First-principles data

antifluorite magnesium stannide | PBE | atomic volume: 26 Å³ per atom; vs measured: volume 25.73 Å³/atom (diffraction)
hexagonal cesium cadmium bromide | PET-OMAD-S (machine-learned potential) | atomic volume: 34 Å³ per atom; vs measured: CsCdBr3 (P63mc): volume 34.87 Å³/atom (293 K, diffraction)
CdZnSeTe (space group R3m) | LDA | atomic volume: 27 Å³ per atom
MgZn3O4 (space group R3m) | PET-OMAD-S (machine-learned potential) | atomic volume: 12 Å³ per atom
ordered Ge$_{1.5}$Si$_{1.5}$N$_{4}$ (space group Pm), (001) in-plane biaxial strain of +1.5% | PBEsol | atomic volume: 12 Å³ per atom
CoNi$_{2}$Si$_{6}$ (space group P-3m1), (0001) in-plane biaxial strain of -3% | PBE | atomic volume: 13 Å³ per atom
ordered Sn$_{0.4}$Si$_{0.6}$ (space group R3m) | PBEsol | atomic volume: 26 Å³ per atom
AuIn$_{4}$ (space group Ccce) | PBEsol | atomic volume: 24 Å³ per atom
TiSi (titanium monosilicide) (space group F-43m), under 12 GPa | PET-OMat-S (machine-learned potential) | atomic volume: 21 Å³ per atom
NiAs-type PtSn (space group P63/mmc) | PBE | atomic volume: 21 Å³ per atom; vs measured: volume 19.91 Å³/atom (diffraction)
Rb$_{2}$Pd$_{3}$Se$_{4}$ (space group Fddd) | PET-MAD-S 1.6 (machine-learned potential) | atomic volume: 27 Å³ per atom
Al$_{4}$C$_{2}$Ge (space group R3m), under 6 GPa | PBE | atomic volume: 14 Å³ per atom
BiTiO$_{3}$ (space group Pm-3m), under 4 GPa | SevenNet-l3i5 (machine-learned potential) | atomic volume: 12 Å³ per atom
AlN (space group P-6m2) | r2SCAN+rVV10 | atomic volume: 12 Å³ per atom; vs measured: AlN (P63mc): volume 10.43 Å³/atom (diffraction)
CuBiPCl (space group Pmn2$_{1}$) | PW91 | atomic volume: 24 Å³ per atom
corundum V2O3 (space group R-3c), -3% biaxial strain in the (10-10) plane | PBEsol | atomic volume: 9 Å³ per atom; vs measured: unstrained V2O3 (R-3c): volume 9.86 Å³/atom (diffraction)
tetragonal GeN4Si2Zn (space group I-4, no. 82), at 3 GPa | MACE-MPA-0 (machine-learned potential) | atomic volume: 11 Å³ per atom
tetragonal CsPb$_{2}$Cl$_{5}$ (space group I4/mcm), under 2 GPa | PBEsol | atomic volume: 27 Å³ per atom; vs measured: CsPb2Cl5 (I4/mcm) at ambient pressure: volume 30.19 Å³/atom (223 K, diffraction)
MoSnS$_{4}$ (space group P-6m2) | rev-vdW-DF2 | atomic volume: 20 Å³ per atom
ordered W$_{0.8}$Mo$_{0.2}$ (space group I4/m) | PET-OMAD-S (machine-learned potential) | atomic volume: 16 Å³ per atom
ordered Ga$_{0.5}$Al$_{0.5}$ (space group R-3m), (0001) in-plane biaxial strain of -2% | PET-OMAD-S (machine-learned potential) | atomic volume: 16 Å³ per atom
Sc$_{5}$InN$_{6}$ (space group P2/m), (001) in-plane biaxial strain of +1.6% | PBEsol | atomic volume: 12 Å³ per atom
Si3GeSn2 (space group Imm2), +0.8% uniaxial strain along [001] | GFN1-xTB (tight binding) | atomic volume: 26 Å³ per atom
zinc-blende MgSe (space group F-43m) | RPBE | atomic volume: 28 Å³ per atom
t-hafnium oxide, +1.6% strain applied along the [100] axis | PBEsol | atomic volume: 11 Å³ per atom; vs measured: unstrained HfO2 (P21/c): volume 11.53 Å³/atom (diffraction)
KSrNbPO$_{6}$ (space group F-43m) | r2SCAN | atomic volume: 11 Å³ per atom
BiSb (space group R3m), +4.5% biaxial strain in the (11-20) plane | PBEsol | atomic volume: 34 Å³ per atom
BaPbSn$_{2}$O$_{6}$ (space group Pmm2) | PBEsol | atomic volume: 14 Å³ per atom
Pb$_{3}$Sn$_{2}$S$_{2}$Se$_{3}$ (space group R3m), (001) in-plane biaxial strain of +3% | MACE-MPA-0 (machine-learned potential) | atomic volume: 29 Å³ per atom
Zn$_{5}$S$_{3}$SeTe (space group Imm2), (001) in-plane biaxial strain of -1% | PBEsol | atomic volume: 21 Å³ per atom
Ti3Co3SiGe2 (space group P-62m) | PBEsol (remark: doubtful) | atomic volume: 13 Å³ per atom
LaCo$_{3}$Ni$_{2}$In (space group P6$_{3}$/mmc) | PBE | atomic volume: 15 Å³ per atom